tetragonal Pd₃Fe in I4/mmm, No. 139 by MACE-MPA-0 (machine-learned potential) => arithmetic mean of the Voigt and Reuss shear moduli 65.90 GPa, Hill-averaged Young's modulus 175.1 GPa, total energy with respect to the Pm3̄m structure 0.80 meV per atom, VRH Poisson's ratio 0.329, vL (polycrystal) 4.945 km s⁻¹, transverse elastic wave velocity in the polycrystal 2.498 km s⁻¹
cubic SrMgPt₆O₈ in Pm3̄, No. 200 by MACE-MPA-0 (machine-learned potential) => arithmetic mean of the Voigt and Reuss shear moduli 56.40 GPa, Hill-averaged Young's modulus 153.0 GPa, elastic stiffness coefficient c11 257.2 GPa, elastic stiffness coefficient c12 137.1 GPa, elastic stiffness coefficient c44 54.08 GPa
tetragonal PbGa₄ in P4/nbm, No. 125 by MACE-MPA-0 (machine-learned potential) => arithmetic mean of the Voigt and Reuss shear moduli 4.66 GPa, Hill-averaged Young's modulus 13.48 GPa, elastic stiffness coefficient c11 52.72 GPa, elastic stiffness coefficient c12 39.39 GPa, elastic stiffness coefficient c13 31.74 GPa, elastic stiffness coefficient c33 61.16 GPa
trigonal MnFe₅Se₆ in P3̄m1, No. 164 by MACE-MPA-0 (machine-learned potential) => arithmetic mean of the Voigt and Reuss shear moduli 35.45 GPa, Hill-averaged Young's modulus 88.82 GPa, elastic stiffness coefficient c11 109.4 GPa, elastic stiffness coefficient c12 40.78 GPa, elastic stiffness coefficient c13 38.31 GPa, elastic stiffness coefficient c33 88.21 GPa
bcc tantalum by MACE-MPA-0 (machine-learned potential) => arithmetic mean of the Voigt and Reuss shear moduli 34.28 GPa, Hill-averaged Young's modulus 97.35 GPa, elastic stiffness coefficient c11 240.6 GPa, elastic stiffness coefficient c12 184.0 GPa, elastic stiffness coefficient c44 38.96 GPa [experiment: shear modulus = 69.2 GPa (bcc, polycrystal, 298 K), Young's modulus = 190 GPa (wire, 0.08 mm diameter), C11 = 261 GPa (bcc), C12 = 160.8 GPa (single crystal, 300 K), C44 = 83 GPa (single crystal)]
rhombohedral MgZnSe₂ in R3̄m, No. 166 by PET-OMat-S+D3(BJ) (machine-learned potential) (remark: doubtful: the cell is unstable against strain in DFT) => arithmetic mean of the Voigt and Reuss shear moduli 34.23 GPa, Hill-averaged Young's modulus 89.60 GPa, VRH Poisson's ratio 0.309, vL (polycrystal) 4.825 km s⁻¹, transverse elastic wave velocity in the polycrystal 2.537 km s⁻¹, Debye temperature ΘD from the average sound velocity 314.7 K
Sr2TiN2Cl2 in I4/mmm by SevenNet-0 (machine-learned potential) => arithmetic mean of the Voigt and Reuss shear moduli 33.77 GPa, Hill-averaged Young's modulus 82.97 GPa, elastic stiffness coefficient c11 163.4 GPa, elastic stiffness coefficient c12 66.60 GPa, elastic stiffness coefficient c13 22.03 GPa, elastic stiffness coefficient c33 39.32 GPa
SiSSe in P3m1 by PET-OMat-S+D3(BJ) (machine-learned potential) => arithmetic mean of the Voigt and Reuss shear moduli 22.97 GPa, Hill-averaged Young's modulus 59.03 GPa, elastic stiffness coefficient c11 158.4 GPa, elastic stiffness coefficient c12 42.45 GPa, elastic stiffness coefficient c13 20.25 GPa, elastic stiffness coefficient c33 36.63 GPa
thortveitite-type scandium disilicate by rigid-ion Morse (force field) => arithmetic mean of the Voigt and Reuss shear moduli 84.29 GPa, Hill-averaged Young's modulus 217.7 GPa, VRH Poisson's ratio 0.291, vL (polycrystal) 9.259 km s⁻¹, transverse elastic wave velocity in the polycrystal 5.022 km s⁻¹, Debye temperature ΘD from the average sound velocity 735.8 K [experiment: Young's modulus = 229 GPa (beta (type C), ceramic, 300 K, nanoindentation)]
monoclinic TiTaAl₆ in C2/m, No. 12 by PET-OMat-S (machine-learned potential) => arithmetic mean of the Voigt and Reuss shear moduli 83.54 GPa, Hill-averaged Young's modulus 202.8 GPa, VRH Poisson's ratio 0.214, vL (polycrystal) 6.710 km s⁻¹, transverse elastic wave velocity in the polycrystal 4.049 km s⁻¹, Debye temperature ΘD from the average sound velocity 529.9 K
niobium by GFN1-xTB (tight binding) => arithmetic mean of the Voigt and Reuss shear moduli 33.68 GPa, Hill-averaged Young's modulus 90.96 GPa, elastic stiffness coefficient c11 142.1 GPa, elastic stiffness coefficient c12 80.98 GPa, elastic stiffness coefficient c44 35.95 GPa, VRH Poisson's ratio 0.350 [experiment: shear modulus = 37.5 GPa (bcc, polycrystal, 298 K, commercial purity), Young's modulus = 105 GPa (bcc), C11 = 246 GPa (single crystal, 298 K, adiabatic), C12 = 134 GPa, C44 = 28.7 GPa (bcc, 298 K), Poisson's ratio = 0.39 (bcc)]
cubic perovskite cesium tin iodide by r2SCAN => arithmetic mean of the Voigt and Reuss shear moduli 8.76 GPa, Hill-averaged Young's modulus 22.53 GPa, elastic stiffness coefficient c11 41.89 GPa, elastic stiffness coefficient c12 5.32 GPa, elastic stiffness coefficient c44 5.09 GPa